{"formula": "tetragonal La₂Ni₂O₅ (lanthanum nickel oxide)", "sg": "P4₂/m", "xc": "TM", "calculated E_gap [eV]": 0.83}
{"formula": "hexagonal Ca₃STe₂", "sg": "P6₃/mmc", "xc": "PBEsol+D3(BJ)", "harmonic mean of the directional hole effective masses [mₑ]": 0.318}
{"formula": "tetragonal CuInSe₂ (copper indium selenide)", "sg": "I4̄2m", "xc": "LDA+U", "bulk modulus B_0 [GPa]": 27, "lab value": "CuInSe2 (I-42d): bulk modulus 72 GPa (X-ray diffraction in a diamond anvil cell)"}
{"formula": "AlB2-type ScB₂", "sg": "P6/mmm", "xc": "r²SCAN+SOC", "electronic density of states near the Fermi level (within about 0.4 eV) [states/eV per atom]": 0.265}
{"formula": "Fe2CoGaC", "sg": "P2/m", "case": "B substituting for C, 1 in 6", "xc": "GGA-PBEsol", "electronic density of states near the Fermi level (within about 0.4 eV) [states/eV per atom]": 0.933, "spin polarization near the Fermi level [%]": -36.06, "net spin magnetization integrated over the cell [μ_B]": 13.09, "max. atomic spin moment m_s [μ_B]": 1.060}
{"formula": "trigonal Cd₃Zn₃SSe₅", "sg": "P3m1", "case": "Ga at the Cd position (site 3 of 3), sublattice concentration 1/9", "xc": "MACE-MPA-0 (machine-learned potential)", "substitution energy E_sub [eV]": 0.26}
{"formula": "rhombohedral K₂SrSnCl₆ (potassium strontium tin chloride)", "sg": "R3", "case": "Na at the K position (site 2 of 2), sublattice concentration 1/6", "xc": "GGA-PBEsol", "substitution energy E_sub [eV]": 0.46}
{"formula": "Ca2LaTaO6", "sg": "C2/m", "xc": "HSE", "volume per atom [Å3/atom]": 14.3}
{"formula": "tetragonal V-Mo-Ni compound V₂MoNi", "sg": "P4/mmm", "xc": "r²SCAN", "cell length a [angstrom]": 4.112, "unit cell dimension c [angstrom]": 3.101, "ρ_calc [g/cm3]": 8.125, "average nearest-neighbour interatomic distance [angstrom]": 2.575, "mean nearest-neighbour (NN) distance of molybdenum for a coordination number of 14 [angstrom]": 2.745}
{"formula": "cubic Mg-Ti-Ir-Rh compound MgTiIrRh", "sg": "F4̄3m", "xc": "r²SCAN", "electronic density of states near the Fermi level (within about 0.4 eV) [states/eV per atom]": 0.218}
{"formula": "monoclinic Pb₃Sn₂Se₄Te", "sg": "Cm", "xc": "r²SCAN+SOC", "remark": "doubtful: the cell's symmetry or starting geometry may have kept it from a lower structure", "calculated energy of the lowest unoccupied state relative to the highest occupied state [eV]": 0.125}
{"formula": "TiMnSb", "sg": "P4/nmm", "case": "(100) surface, 8.1 Å film", "xc": "BLYP", "remark": "doubtful", "magnetic moment [μ_B/atom]": 0.21}
{"formula": "monoclinic Zr₂Ti₂MoC₄ (zirconium titanium molybdenum carbide)", "sg": "Cm", "xc": "TASK", "electronic density of states near the Fermi level (within about 0.4 eV) [states/eV per atom]": 0.405}
{"formula": "beta-MoGe2", "sg": "I4/mmm", "case": "Na substituting for Ge, 1 in 18", "xc": "rev-vdW-DF2", "electronic density of states near the Fermi level (within about 0.4 eV) [states/eV per atom]": 0.389}
{"formula": "tetragonal Mg-Y-Sc compound Mg₃Y₂Sc(110) surface", "sg": "P4/mmm", "case": "t_film = 10.4 Å", "xc": "mTASK", "electronic density of states near the Fermi level (within about 0.2 eV) [states/eV per atom]": 1.105}
{"formula": "cubic Mn-Pt compound Mn₃Pt(311) surface", "sg": "Pm3̄m", "case": "t_film = 5.4 Å", "xc": "HSEsol", "remark": "doubtful", "electron work function [eV]": 3.96}
{"formula": "Ni2InSn", "sg": "Pmm2", "case": "neutral Sn vacancy (site 3 of 3), 24-atom cell, from the pure elements", "xc": "SevenNet-0 (machine-learned potential)", "E_f [eV]": 1.61}
{"formula": "ScRhGa5", "sg": "P4/mmm", "case": "neutral Ga vacancy (12-fold site), 28-atom cell", "xc": "OFR2", "electronic density of states near the Fermi level (within about 0.4 eV) [states/eV per atom]": 0.333}
{"formula": "hexagonal ErNi₃Si₂ (erbium nickel silicide)", "sg": "P6/mmm", "xc": "HSE", "calculated E_gap [eV]": 0.00}
{"formula": "triclinic Pb₃CdSn₃Te₇ (lead cadmium tin telluride)", "sg": "P1", "case": "neutral Pb antisite on the Te site (site 4 of 7), relative to the pure elements, supercell of 28 atoms", "xc": "GGA-PBEsol", "E_f [eV]": 1.81}
{"formula": "tetragonal Sc-Zr-Sn compound ScZr₃Sn₂", "sg": "P4̄m2", "case": "Sb at the Sn position, sublattice concentration 1/8", "xc": "BEEF-vdW", "electronic density of states near the Fermi level (within about 0.4 eV) [states/eV per atom]": 0.901}
{"formula": "orthorhombic IrB (iridium boride)", "sg": "Pnma", "xc": "GGA-PBEsol", "E_form [eV atom⁻¹]": -0.21}
{"formula": "tetragonal Ti₅Se₄ (titanium selenide)", "sg": "I4/m", "case": "Fe at the Ti position (12-fold site), sublattice concentration 1/15", "xc": "PBEsol+DMFT", "largest long-lived d-shell local moment in the paramagnetic state [μ_B]": 2.155, "instantaneous d-shell moment (maximum over sites) [μ_B]": 2.443}
{"formula": "Ni3P", "sg": "Cmcm", "xc": "HSE", "electronic density of states near the Fermi level (within about 0.2 eV) [states/eV per atom]": 0.287}
{"formula": "tetragonal Fe-Pt compound FePt₂(001) surface", "sg": "I4/mmm", "case": "t_film = 22.6 Å", "xc": "LDA", "electron work function [eV]": 5.30}
{"formula": "trigonal ZrTi₄NbN₆ (zirconium titanium niobium nitride)", "sg": "P3m1", "case": "neutral Zr antisite on the Nb site, calculated in a cell of 48 atoms", "xc": "r²SCAN", "remark": "doubtful: the cells may differ in a second way, such as a distortion that only some of them made, so their differences needn't come from the stated change", "maximum host-atom displacement [angstrom]": 0.119}
{"formula": "cubic Yb-Pt compound YbPt₃", "sg": "Pm3̄m", "xc": "r²SCAN+SOC", "electronic density of states near the Fermi level (within about 0.4 eV) [states/eV per atom]": 0.752}
{"formula": "ThCr2Si2-type SrCo₂Si₂", "sg": "I4/mmm", "xc": "BLYP", "calculated E_gap [eV]": 0.00}
{"formula": "tetragonal Pb₃S₂Se", "sg": "P4/mmm", "case": "Al at the Pb position (next to 5 S and 1 Se), sublattice concentration 1/12", "xc": "GAM", "remark": "doubtful: it includes the strain energy of another functional's geometry", "substitution energy E_sub [eV]": 0.75}
{"formula": "Cu6Zn5Ge", "sg": "P2/m", "case": "(001) surface, 6.4 Å film", "xc": "GGA-PBEsol", "electron work function [eV]": 4.84}
{"formula": "tetragonal Ag₃CuIn₄Te₈ (silver copper indium telluride)", "sg": "P4̄", "case": "Tl at the In position (site 2 of 3), sublattice concentration 1/8", "xc": "r²SCAN", "substitution energy E_sub [eV]": 0.84}
{"formula": "orthorhombic Ba₂SiS₄", "sg": "Ama2", "case": "neutral missing Ba atom (6-fold site), relative to the pure elements, supercell of 28 atoms", "xc": "MACE-MPA-0 (machine-learned potential)", "E_f [eV]": 4.67}